Calculated properties

| crystal | symmetry | case | functional | remark | result | experiment |
|---|---|---|---|---|---|---|
| 3R-indium monoselenide | - | - | rev-vdW-DF2 | - | volume per atom 29.9 Å^3/atom | - |
| Sr2AlTaO6 | C2/m | - | MACE-MPA-0 (machine-learned potential) | - | E_f -3.23 eV per atom | - |
| MgGaAlSe3Te | P1 | - | DFT-r2SCAN | doubtful | harmonic mean of the directional hole effective masses 1.009 m0 | - |
| Si3As4 | Fd-3m | - | DFT-r2SCAN | - | a-axis length 10.35 Å; crystallographic density D_x 4.600 g cm⁻³; mean nearest-neighbour (NN) spacing 2.436 Å; mean nearest-neighbour (NN) distance of silicon for a coordination number of 4 2.466 Å | - |
| Ba2Al2Se5 | P-3m1 | - | rVV10 | - | wavenumber of the lowest-lying optical phonon at the Brillouin zone centre (negative if imaginary) 44.57 cm-1 | - |
| NbW4 | I4/mmm | - | PBEsol+DMFT | - | maximum dynamically screened moment of a d shell in the paramagnetic state 0.000 μB; largest instantaneous d-electron local moment 1.703 μB; mass enhancement m*/m 1.017 | - |
| zirconium germanate | Cmmm | - | DFT-PBEsol | - | volume per atom 11.1 Å^3/atom | ZrGeO4 (I41/a): volume 10.41 Å³/atom (diffraction) |
| GeGa2O4 | Ama2 | +1% biaxial strain in the (010) plane | DFT-r2SCAN | without LO-TO splitting | highest optical phonon frequency at Γ 876 cm-1 | - |